Task: estimate the HSE03 result for In2PCl (P-6m2, no. 187).
Answer: computed bandgap energy 1.04 eV

Q: What does PBEsol give for an atomically thin sheet of CrTe2 (uniaxial ΔL/L0 = +1% along the in-plane direction orthogonal to a shortest lattice vector)?
A: The computed bandgap energy is 0.00 eV.

Q: What does GFN1-xTB (tight binding) give for Ge7C (P3m1) (+1.6% biaxial strain in the (0001) plane, other dimensions held)?
A: The computed bandgap energy is 0.00 eV.

Q: What does LDA give for GaAlO3 (R3c, no. 161) (biaxially strained by +1.5% in the (0001) plane)?
A: The computed bandgap energy is 3.61 eV.
As measured, GaAlO3 (alloy, R-3c) has a band gap of 6.45 eV (film, XPS energy-loss onset).

Task: estimate the PBEsol result for A15 Nb3Ge (Pm-3n).
Answer: computed bandgap energy 0.00 eV
Measurements on Nb3Ge (Pm-3n) find a band gap of 0 eV (A15, a metal, no gap).

Task: estimate the HSE06@PBE result for t-Se.
Answer: computed bandgap energy 1.70 eV
As measured, it has a band gap of 1.8 eV (0 K).

Q: What does HSE06@PBE give for SnGeC14 (P-42m)?
A: The computed bandgap energy is 2.79 eV.

Task: estimate the HSE06@PBE result for HfZrGeSiO8 (I-4, no. 82) (uniaxial strain ∥ [100]: +0.75%).
Answer: computed bandgap energy 6.07 eV

Q: What does PBEsol give for Sr3Zr2SnO9 (P4/mmm) (at 3 GPa)?
A: The computed bandgap energy is 3.17 eV.

Q: What does PBE+U give for TiSnSi2O8 (Immm, no. 71)?
A: The computed bandgap energy is 2.04 eV.

Task: estimate the HSE06@PBE result for K2PbSnCl6 (P4/mmm, no. 123).
Answer: computed bandgap energy 1.75 eV

Task: estimate the PBE result for layered LiNbO2 (biaxially strained by +1% in the (11-20) plane).
Answer: computed bandgap energy 1.58 eV

Q: What does r²SCAN give for Hf3Nb3C4 (P3m1, no. 156) (at 5 gigapascals)?
A: The computed bandgap energy is 0.00 eV.

Q: What does PBE+U give for GeSc2TiO6 (R3) (+2% biaxial strain in the (0001) plane, other dimensions held)?
A: The computed bandgap energy is 2.00 eV.

Q: What does HSE06@PBE give for Sr2ZnMoO6 (Fm-3m) (-1% biaxial strain in the (110) plane)?
A: The computed bandgap energy is 4.00 eV.
When unstrained Sr2ZnMoO6 (I4/m) is measured, the band gap is 2.7 eV (powder, diffuse reflectance).

Task: estimate the PBE result for niningerite (MgS) (shear strain of +5.4% between the [001] and [110] directions).
Answer: computed bandgap energy 2.47 eV